Computed values

According to r²SCAN, a W_Hf⁰ center in WHfC (space group P31m) (27-atom cell) has an average outward movement of the atoms coordinating the defect site of -0.063 Å and a largest displacement of a host atom of 0.119 Å.

At the r²SCAN level, SnAgMg(110) surface (space group I4/mmm) (4.5 Å film) shows a mean distance to the closest neighbouring atom of 2.901 Å, a slab thickness between the outermost nuclei of 2.463 Å and a minimum interatomic distance of 2.796 Å.

According to GGA-PBEsol, Au2SrGe2 (space group P4/nmm) has a bulk modulus K of 83 GPa.

At the r²SCAN level, a Ga_Sb⁰ center (site 3 of 5) in Al3Ga5Sb8 (space group Amm2) (32-atom cell) shows an average outward movement of the atoms coordinating the defect site of -0.149 Å and a largest displacement of a host atom of 0.200 Å.

At the HISS level, a (010) surface slab of Ag3Pt (about 8 Å thick ({110} on the underlying cubic axes), with Au for the outermost Ag) shows a WF of 5.07 eV.

According to GGA-PBEsol, a Ba_Rb center in AuRbCsCl (space group R3m) (1 in 7) has a theoretical largest eigenvalue gap in the neighborhood of the Fermi level of 2.583 eV and a theoretical HOMO-LUMO gap of 0.000 eV.

According to HSE, SnAuCu (space group F-43m) has a density of states within about 0.2 eV of the Fermi energy of 0.286 states/eV per atom and an average electron speed at the Fermi level of 14.47 10⁵ m/s.

At the HSE level, an Y_In center in D019 InTi3 (1 in 6) shows a density of states within about 0.4 eV of the Fermi energy of 0.663 states/eV per atom.

At the SevenNet-0 (machine-learned potential) level, a Pb_Se⁰ center in PbLi2GeSe4 (space group I-42m) (32-atom cell, from the pure elements) shows a formation energy E_f of 1.39 eV.

According to HSE12, the (110) surface of Ag2HgGeS2Te2 (space group Fmm2) (12.0 Å film) has a theoretical lowest direct bandgap of 2.129 eV.

According to HSE, ZnLiKTe2(110) surface (space group C2/m) (8.3 Å film) has a theoretical band-gap energy of 2.84 eV.

At the PET-OMat-S (machine-learned potential) level, a V_N⁰ center (3-fold site) in Fe2Sr2LiN3 (space group C2/c) (32-atom cell, from the pure elements) shows a formation energy E_f of 2.30 eV.

According to SOGGA, a neutral Zn interstitial in Sr3Pt7Zn2 (space group C2/m) (48-atom cell) has a density of states within about 0.4 eV of the Fermi energy of 0.428 states/eV per atom.

According to HSE, Al3NiCoRh (space group P3m1) has a magnetic moment per atom of 0.28 μB per atom.

At the GGA-PBEsol level, the (010) surface of Hf2Se3 (space group P21/m) (5.5 Å film) shows a WF of 4.40 eV.

At the GGA-PBEsol level, Au4RhSc5(110) surface (space group P4/mmm) (4.7 Å film) shows a WF of 3.67 eV.

According to MACE-MPA-0 (machine-learned potential), an As_In⁰ center (next to 2 As and 2 P) in Ga3In5P3As5 (space group Pmm2) (32-atom cell, from the pure elements) has a formation energy E_f of 1.41 eV.

At the LDA level, a V_O⁰ center (site 2 of 3) in a sheet of As2O3 (20-atom cell, O-rich) (remark: doubtful: it includes the strain energy of another functional's geometry) shows a formation energy E_f of 2.92 eV.

According to r²SCAN, CrW2(001) surface (space group I4/mmm) (13.7 Å film) has a mean distance to the closest neighbouring atom of 2.594 Å, a slab thickness between the outermost nuclei of 11.86 Å and a minimum interatomic distance of 2.541 Å.

At the HSE level, a V_Bi⁰ center in CrBiF6 (space group R-3) (32-atom cell) (remark: doubtful) shows a theoretical largest eigenvalue gap in the neighborhood of the Fermi level of 2.762 eV.

According to MS1, a Vac_C⁰ center (next to 2 Ti and 4 V) in VTiC (space group I-4m2) (30-atom cell, from the pure elements) (remark: doubtful: it includes the strain energy of another functional's geometry) has a formation energy E_f of 2.33 eV.

According to HSE06+D3(BJ), Bi substituting for Te (site 2 of 4) in HfTiSe2Te2 (space group P3m1) (1 in 12) (remark: doubtful: it includes the strain energy of another functional's geometry) has an energy of substitution of 1.35 eV.

In the lab, LaMn7O12 (C2/m) shows an ordered moment of 3.86 μB (for Mn, the largest, on the A-site manganese, at 1.5 K, by neutron diffraction, on a powder). At the HSE level, LaMn7O12 (space group Im-3) shows a density of states within about 0.4 eV of the Fermi energy of 0.110 states/eV per atom, a DOS spin polarization near E_F of 100 % and a maximum site-projected spin moment of 3.693 Bohr magnetons.

According to r²SCAN, a B_Si center in ZnCu2SiS4 (space group Pmn21) (1 in 4) has an a of 7.220 Å, a unit-cell edge length b of 6.377 Å, a cell parameter along the c axis of 6.078 Å, an average bond length at the dopant site (4 nearest neighbors) of 1.954 Å and a relative change in volume per atom of -2.366 %.

At the GGA-PBEsol level, the (110) surface of HoOH (space group F-43m) (3.7 Å film) shows an electron affinity χ of 3.63 eV.

According to GGA-PBEsol, a V_Mg⁰ center (next to 10 Mg and 2 Zn) in ZnMg14Si (space group P-6m2) (32-atom cell, from the pure elements) (remark: doubtful) has a formation energy E_f of 0.74 eV.

According to HSE, PtCaBa(100) surface (space group P4/nmm) (4.7 Å film) (remark: doubtful: it includes the strain energy of another functional's geometry) has an E_surf of 0.26 J/m^2.

According to SevenNet-0 (machine-learned potential), AlNi3U2 (space group P63/mmc) has a ΔH_f of -0.33 eV atom⁻¹.

At the PET-OMat-S (machine-learned potential) level, a Cd_V center in D022 Pt3V (1 in 8) shows an energy of substitution of 1.15 eV.

According to PBEsol+DMFT, PdCo6Rh (space group Amm2) has a long-time d-shell moment in the paramagnet (maximum over sites) of 0.910 Bohr magnetons, a largest instantaneous d-shell magnetic moment of 1.667 Bohr magnetons and a quasiparticle mass enhancement factor m*/m_b of 2.297.

According to HSE, NiMgSi(010) surface (space group Pnma) (11.9 Å film) (remark: doubtful: it includes the strain energy of another functional's geometry) has an E_surf of 1.49 J/m^2.

At the GGA-PBEsol level, Ni3W4 (space group Cm) shows a ΔH_f of 0.20 eV atom⁻¹.